Simulation summary

* triclinic ReTe2 (rhenium ditelluride) in P-1: HSE06 theoretical least direct gap 1.27 eV
* AgZn2AlSe4 in I-42m: HSE06 theoretical least direct gap 2.21 eV
* orthorhombic barium lead oxide: HSE06 theoretical least direct gap 0.50 eV, theoretical band gap with spin-orbit coupling 0.48 eV
* tetragonal Al2BiSb in I-42d: HSE06 theoretical least direct gap 1.27 eV
* monoclinic Ga2C4As2N2H16Se7 in C2/c: HSE06 theoretical least direct gap 3.01 eV
* kesterite-type Ag2ZnGeS4: HSE06 theoretical least direct gap 2.16 eV, theoretical band gap with spin-orbit coupling 2.15 eV [experiment: Ag2ZnGeS4 (tetragonal, I-42m): band gap = 2.5 eV]
* monoclinic Rb2Te5 in C2/m: HSEsol theoretical least direct gap 1.10 eV, theoretical band gap with spin-orbit coupling 0.76 eV, density 5.02 g/cm³, energy above competing phases -12 meV/atom
* triclinic ordered Hf0.75Zr0.25O2 in P1: HSE06 theoretical least direct gap 6.05 eV, theoretical band gap with spin-orbit coupling 5.76 eV
* Ga2SbP in R3m: HSE06 theoretical least direct gap 0.12 eV
* LiNbO3-type ZnGeO3 in R3c: HSE06 theoretical least direct gap 3.71 eV, theoretical band gap with spin-orbit coupling 3.71 eV, density 6.53 g/cm³, energy above competing phases 110 meV/atom
* monoclinic Ca2TaMoO6 in P21/m: r²SCAN+U theoretical least direct gap 2.44 eV, theoretical band gap with spin-orbit coupling 2.26 eV
* monoclinic ordered Mg0.25Zn0.75O in Cm: r2SCAN theoretical least direct gap 1.79 eV [experiment: Mg0.25Zn0.75O (alloy, P63mc): band gap = 3.83 eV (film, optical absorption)]